{"compound": "SbSI (antimony sulfoiodide)", "space_group": "Pnma", "system": "uniaxial [001] strain of +2.25%", "method": "PBE+D3(BJ)", "lattice constant a [Å]": 8.394, "lattice constant b [Å]": 4.037, "lattice constant c [Å]": 10.33, "density [g/cm³]": 5.328, "mean distance to the nearest neighbour [Å]": 2.715, "shortest distance from Sb to its first shell of neighbours [Å]": 2.509, "experiment": "SbSI (Pnma): a = 8.533, b = 4.104, c = 10.142 Å (powder, 300 K, synchrotron XRD, on the paper's own axes); unstrained SbSI (Pnma): density 5.33 g/cm³ (308 K, X-ray)"}
{"compound": "BiAlPAs", "space_group": "Cc", "method": "DFT-PBE", "remark": "doubtful: it includes the strain energy of another functional's geometry", "energy of formation [eV per atom]": -0.12}